Simulation summary

Task: estimate the r2SCAN+SOC result for Sc4Au3In in R-3m.
Answer: volume 20.0 A^3/atom

Task: estimate the SevenNet-l3i5 (machine-learned potential) result for tetragonal Hf4SnPbAs6 in I-42m (-0.8% biaxial strain in the (100) plane).
Answer: volume 20.0 A^3/atom

Task: estimate the PET-OMat-S (machine-learned potential) result for hexagonal HfCuGe in P6_3/mmc.
Answer: volume 16.2 A^3/atom

In the lab, unstrained SiP (Cmc21) shows a volume of 20.64 Å³/atom (293 K, diffraction).
Task: estimate the r2SCAN+D3(BJ) result for rhombohedral SiP in R-3m (+2% biaxial strain in the (0001) plane).
Answer: volume 20.8 A^3/atom